| formula | symmetry | system | functional | remark | result | lab value |
|---|---|---|---|---|---|---|
| AuCuTe | Cmcm, No. 63 | - | r2SCAN | - | computed band gap 0.00 eV | - |
| TiS | P-6m2 | - | LDA | - | density of states within about 0.2 eV of the Fermi level 0.192 states/eV per atom; mean Fermi velocity 2.247 10⁵ m/s | - |
| Sc2Se2Te | R3m, No. 160 | - | optPBE-vdW | - | elastic constant C13 10.01 GPa; elastic constant C33 35.69 GPa; elastic constant C44 9.55 GPa; Poisson's ratio (Hill average) 0.240 | - |
| Li2InNiF8 | Cmmm | at 3 GPa | HSE06 | - | volume 10.8 Å³ per atom | - |
| Zn6S3SeTe2 | Cm, No. 8 | - | PET-OMat-S (machine-learned potential) | - | formation energy -0.63 eV per atom | - |
| NbIr | P4/mmm, No. 123 | [001] axis strained uniaxially by -2% | r2SCAN | - | lattice constant a 2.880 Å; lattice constant c 3.798 Å; density 15.02 g/cm³; mean distance to the nearest neighbour 2.785 Å; shortest distance from Nb to its first shell of neighbours 2.785 Å; longest distance from Nb to its first shell of neighbours 2.880 Å | unstrained NbIr (L1_0, P4/mmm): density 15.2 g/cm³; unstrained NbIr (P4/mmm): a = 2.85, c = 3.861 Å (diffraction) |
| RaMoF6 | R-3m, No. 166 | under biaxial strain of +2% in the (11-20) plane, other dimensions fixed | r2SCAN | - | mean distance to the nearest neighbour 2.079 Å; shortest distance from F to its first shell of neighbours 1.947 Å; longest distance from F to its first shell of neighbours 1.981 Å | - |
| YAuO2 | P63/mmc, No. 194 | - | MACE-MPA-0 (machine-learned potential) | - | volume 17.1 Å³ per atom | - |
| In3GaAs3Sb | Amm2, No. 38 | - | MACE-MPA-0 (machine-learned potential) | - | shear modulus (Hill average) 20.81 GPa; Young's modulus (Hill average) 54.68 GPa; Poisson's ratio (Hill average) 0.314; Vickers hardness (empirical estimate) 3.142 GPa; longitudinal speed of sound in a polycrystal 3.801 km/s; transverse speed of sound in a polycrystal 1.980 km/s | - |
| PbHgSSe | P3m1 | - | HSE06 | - | computed band gap 1.16 eV | - |
| Nb3W2 | C2/m, No. 12 | constrained to the V3W2 lattice | HSE06 | - | density of states within about 0.2 eV of the Fermi level 0.436 states/eV per atom | - |
| CTe2 | Pa-3, No. 205 | - | rVV10 | - | volume 22.0 Å³ per atom | - |
| VFeCoGe | P4mm, No. 99 | - | r2SCAN | - | density of states within about 0.2 eV of the Fermi level 0.390 states/eV per atom; mean Fermi velocity 3.175 10⁵ m/s; spin polarisation near the Fermi level 52.45 %; shear modulus (Hill average) 77.32 GPa; Young's modulus (Hill average) 198.6 GPa; elastic constant C11 234.3 GPa | - |
| KCd2F5 | Immm | - | PET-MAD-S 1.6 (machine-learned potential) | - | formation energy -2.63 eV per atom | - |
| Ca2TaHfO6 | R3, No. 146 | - | PBEsol | - | density 7.066 g/cm³; mean distance to the nearest neighbour 2.087 Å; lattice constant a 5.599 Å; lattice constant c 13.91 Å; mean distance from the Hf site to its 6 nearest neighbours 2.080 Å | - |
| Y3Sc3Al2N8 | R3m, No. 160 | - | r2SCAN | - | hole mass (harmonic mean over directions) 0.450 m_e | - |
| Rb3SbF6 | R3, No. 146 | (0001) in-plane biaxial strain of +2% | DSH | - | computed smallest direct gap 8.438 eV | - |
| Tl3Ga3Se4Te2 | - | isolated sheet | LDA | doubtful: it includes the strain energy of another functional's geometry | formation energy -0.22 eV per atom | - |
| Nb6Pt7 | R-3m, No. 166 | - | PBEsol | - | density of states within about 0.4 eV of the Fermi level 0.854 states/eV per atom; shear modulus (Hill average) 90.55 GPa; Young's modulus (Hill average) 242.8 GPa; elastic constant C11 458.3 GPa; elastic constant C12 175.5 GPa; elastic constant C13 142.6 GPa | - |
| MnPt3Ni12 | P4/mmm, No. 123 | - | optB88-vdW | - | net magnetic moment 0.73 μB per atom | - |
| Ba2SnTiO6 | Fm-3m | - | PBEsol | - | computed smallest direct gap 3.067 eV | - |
| Ir5Ru7 | P3m1, No. 156 | - | PBEsol | - | volume 13.6 Å³ per atom | - |
| CeNiMg3Al | Cmcm, No. 63 | - | r2SCAN | doubtful | formation energy -0.12 eV per atom | - |
| Mg3HfTi2Ag6 | Cmmm | +2% uniaxial strain along [100] | r2SCAN | - | lattice constant a 4.435 Å; lattice constant b 13.01 Å; lattice constant c 7.527 Å; density 7.607 g/cm³; mean distance to the nearest neighbour 2.850 Å; shortest distance from Mg to its first shell of neighbours 2.842 Å | - |
| SnMg2F6 | P-62m, No. 189 | [0001] axis strained uniaxially by +0.5% | PET-OMat-S (machine-learned potential) | - | volume 14.2 Å³ per atom | - |
| YGaCl6 | Fm-3m, No. 225 | - | HSE06 | - | formation energy -1.66 eV per atom | - |
| Co6Li2CdSi3 | Cmmm, No. 65 | - | r2SCAN | doubtful: a missing or small moment may come from starting with too little spin, or none | formation energy -0.11 eV per atom | - |
| Ba2UP2O10 | C2/m, No. 12 | (100) in-plane biaxial strain of +1.5% | PBEsol | - | energy relative to the unstrained cell 1.750 meV/atom; mean in-plane stress, positive in tension 1.167 GPa | - |
| In2AlGaSe6 | P1, No. 1 | [001] axis strained uniaxially by +1.5% | PBEsol | - | mean electron effective mass 0.13 electron masses | - |
| In4Sn4SbAs3 | P-43m, No. 215 | - | PBEsol | - | formation energy 0.18 eV per atom | - |
| HfFe6Ge4Si2 | P6/mmm, No. 191 | - | HSE12s | - | net magnetic moment 0.00 μB per atom | - |
| BaPbSn2O6 | Amm2, No. 38 | (001) in-plane biaxial strain of +0.5% | r2SCAN | - | volume 14.1 Å³ per atom | - |